Simulation summary

According to PBE+D4, InAlSb2 (space group P-4m2) (+1.6% uniaxial strain along [001]) (remark: without LO-TO splitting) has a top zone-centre optical mode of 312 cm⁻¹.
According to GFN1-xTB (tight binding), GeSi3 (space group P-4m2) (+3.6% biaxial strain in the (100) plane, other dimensions held) (remark: without LO-TO splitting) has a top zone-centre optical mode of 385 cm⁻¹. In the lab, Si0.75Ge0.25 (diamond-type random alloy, Fd-3m) shows a highest zone-centre phonon of 502 cm⁻¹ (film, 300 K, Raman scattering).
According to modified Tersoff (force field), hexagonal diamond Si (-0.75% biaxial strain in the (0001) plane) (remark: without LO-TO splitting) has a top zone-centre optical mode of 624 cm⁻¹. In experiments on unstrained Si (4-layer polytype, P63/mmc), the highest zone-centre phonon is 516 cm⁻¹ (powder, Raman at room temperature).
According to PET-OMAD-S (machine-learned potential), MnP-type PtSi (-2% biaxial strain in the (001) plane) (remark: without LO-TO splitting) has a top zone-centre optical mode of 419 cm⁻¹.
At the r2SCAN+D3(BJ) level, sulvanite-type Cu3TaSe4 (space group P-43m) (+2.4% uniaxial strain along [111]) (remark: without LO-TO splitting) shows a top zone-centre optical mode of 281 cm⁻¹.
According to DFT (PBEsol), SnSiO4 (space group P-6m2) (remark: without LO-TO splitting) has a top zone-centre optical mode of 1171 cm⁻¹.
According to SevenNet-0 (machine-learned potential), RuNi (space group P4/mmm) (remark: without LO-TO splitting) has a top zone-centre optical mode of 242 cm⁻¹.
At the MACE-MPA-0 (machine-learned potential) level, Ba3ZrHf2O9 (space group P4/mmm) (remark: without LO-TO splitting) shows a top zone-centre optical mode of 736 cm⁻¹.